With SevenNet-0 (machine-learned potential), we obtain for MgZnO2 in #156 a compression modulus of 124 GPa.
With DFT (r2SCAN), we obtain for orthorhombic Ti3Sn (+2% uniaxial strain along [010]) an atomic volume of 18.0 A^3/atom.
With DFT-PBEsol, we obtain for rock-salt lutetium monosulfide a mean density of states in a window of roughly ±0.2 eV centred on EF of 0.404 states/eV per atom, a Fermi-surface average of vF of 9.552 10⁵ m/s, a Voigt–Reuss–Hill shear modulus of 51.23 GPa, a Young's modulus E in the Hill approximation of 134.2 GPa, a stiffness matrix element C11 of 300.7 GPa and a stiffness matrix element C12 of 25.95 GPa.
Calculations on a sheet of SnBi2Te4 with DFT (r2SCAN) yield a mean in-plane stiffness (2D Young's modulus) of 76.88 N/m.
Calculations on GeSiP2 in #8 with WC yield a mean density of states in a window of roughly ±0.2 eV centred on EF of 0.193 states/eV per atom and a Fermi-surface average of vF of 13.11 10⁵ m/s.
In the lab, Sn (α (gray tin), Fd-3m) at ambient pressure shows a band gap of 0.0 eV (zero-gap). Calculations on Sn (elemental tin) in #227 (at 8 GPa) with HSE06@PBE (remark: doubtful: the step to a band edge, which was taken from another method's bands, may not hold here) yield a calculated min. direct gap of 0.836 eV.
Calculations on Si2COS in Cc with DFT-PBEsol yield a me* of 0.60 mₑ.
With LAK, we obtain for Na3PS2Se2 in #9 (Cc order) (remark: doubtful: the cells may differ in a second way, such as a distortion that only some of them made, so their differences needn't come from the stated change) a hole effective mass mh* harmonically averaged over directions of 0.875 mₑ.
With DFT-PBE, we obtain for AlNbC2 in #166 a mean density of states in a window of roughly ±0.2 eV centred on EF of 0.185 states/eV per atom, a Fermi-surface average of vF of 6.733 10⁵ m/s, a Voigt–Reuss–Hill shear modulus of 128.3 GPa, a Young's modulus E in the Hill approximation of 326.6 GPa, a stiffness matrix element C11 of 495.6 GPa and a stiffness matrix element C12 of 126.7 GPa.
Calculations on Ti6AlSb in P-6m2 (at 7.5 GPa) with DFT (r2SCAN) yield a lattice parameter a of 5.709 angstrom, a cell length c of 4.617 angstrom, a volumetric mass density of 5.555 g cm⁻³ and an avg. NN distance rNN of 2.833 angstrom.
Experimentally, unstrained GeO2 (P42/mnm) has a static permittivity of 14.5 (single crystal, in the basal plane, infrared reflectance). With DFT-PBEsol, we obtain for rutile GeO2 in P42/mnm (+1% biaxial strain in the (001) plane, other dimensions held) an εs of 14.9.
In experiments on (In0.25Ga0.75)2O3 (alloy), the band gap is 4.55 eV (PLD film). With HSE06@PBE, we obtain for Ga3InO6 in Cm a calculated E_gap of 3.28 eV.
Calculations on TeS2 (tellurium disulfide) in #96 with DFT-PBE (remark: without LO-TO splitting) yield an ω_max(Γ) of 331 1/cm.
Calculations on MoCrGe2S2 in P2/m with PET-OMat-S (machine-learned potential) yield an atomic volume of 17.6 A^3/atom.
With EAM (force field), we obtain for Ti2NiAl5 in #3 (at 4 GPa) an atomic volume of 15.6 A^3/atom.
With DFT-PBE, we obtain for GaAlNP in P3m1 (+4.5% shear strain between [11-20] and [1-100]) an avg. NN distance rNN of 2.070 angstrom, a shortest center-to-vertex distance in the Al coordination polyhedron of 2.028 angstrom and a longest Al bond length in the first coordination shell of 2.108 angstrom.
Experimentally, TiAu (Pm-3m) has a volume of 17.23 Å³/atom (diffraction). With RPBE, we obtain for B2 TiAu in #221 an atomic volume of 18.1 A^3/atom.
Calculations on WN (tungsten mononitride) in #186 with PET-MAD-S 1.6 (machine-learned potential) (remark: without LO-TO splitting) yield an ω_max(Γ) of 707 1/cm.
Calculations on Mn3Co2Ni in #123 (+1.6% biaxial strain in the (001) plane) with PET-OMat-S (machine-learned potential) yield an atomic volume of 12.1 A^3/atom.
Calculations on LaLuAl2O6 in #121 (+3% biaxial strain in the (001) plane, other dimensions held) with DFT-PBEsol yield a me* of 0.79 mₑ.
Calculations on ZrNbCN in #123 with DFT-PBEsol (remark: without LO-TO splitting) yield an ω_max(Γ) of 594 1/cm.
With PBE+U, we obtain for TiMnO3F2 in P21/m a net magnetization of 0.43 μB/atom.
With DFT-PBEsol, we obtain for PbZnSe2 in #166 (remark: doubtful) a mean density of states in a window of roughly ±0.2 eV centred on EF of 0.055 states/eV per atom.
With DFT-PBEsol, we obtain for HfSi3O8 in C2 (at 9 GPa) (remark: doubtful) a hole effective mass mh* harmonically averaged over directions of 1.496 mₑ.
Calculations on SiSn in #119 with DFT-PBE yield an E_f of 0.44 eV per atom.
With PET-OMAD-S (machine-learned potential), we obtain for In4GaAl3N8 in #156 a compression modulus of 157 GPa.
When ZnS (phase not stated) is measured, the formation enthalpy is -205 kJ/mol (298 K). With DFT-PBE, we obtain for ZnS (zinc(II) sulfide) in #194 an E_f of -0.68 eV per atom.
Calculations on Cd2SSe in #8 (Cm order with 44% unlike pairs) with DFT (r2SCAN) yield an E_f of -0.77 eV per atom.
Calculations on MoSbBr in #187 with PET-MAD-S 1.6 (machine-learned potential) (remark: doubtful: it includes the strain energy of another functional's geometry) yield an E_f of 0.07 eV per atom.
Measurements on YFeO3 (Pnma) find a volume of 11.19 Å³/atom (diffraction). With DFT (r2SCAN), we obtain for YFeO3 in P63/mmc (spins alternating (0001) planes) an atomic volume of 12.6 A^3/atom.
Calculations on SiGe3 in #186 with PET-OMat-S (machine-learned potential) yield an atomic volume of 22.9 A^3/atom.
With DFT (r2SCAN), we obtain for NaSbP2 in #227 a mean density of states in a window of roughly ±0.2 eV centred on EF of 0.933 states/eV per atom.